fluorite-type chromium dioxide (Fm-3m); HSE06 (remark: without LO-TO splitting); highest zone-center phonon: 649 cm⁻¹; vs experiment: CrO2 (P42/mnm): highest zone-centre phonon = 682 cm⁻¹ (polarized Raman spectroscopy)
Sc2ZrZnN (P4/mmm); HSE06; calculated band gap: 0.00 eV
K4Cu4SeS3 (Imm2); PBEsol; formation energy: -0.70 eV per atom
TiPtZn (P4mm); AM05 (remark: doubtful: it includes the strain energy of another functional's geometry); formation energy: -0.60 eV per atom
AuO2F6 (P-1), 2 GPa; vdW-DF-C09; volume: 11.8 Å³ per atom; vs experiment: AuO2F6 (P-1) at ambient pressure: volume = 13.27 Å³/atom (diffraction)
AlGa4As5 (R3m); HSE06; calculated band gap: 1.54 eV; vs experiment: Al0.2Ga0.8As (alloy, F-43m): band gap = 1.7 eV (film, host layers of quantum well solar cell)
PbBrI (P21/m), -1% biaxial strain in the (100) plane; rVV10; lowest optical phonon at the zone centre (negative if imaginary): 18.25 cm⁻¹
VSn (P6/mmm); PBEsol; volume: 19.3 Å³ per atom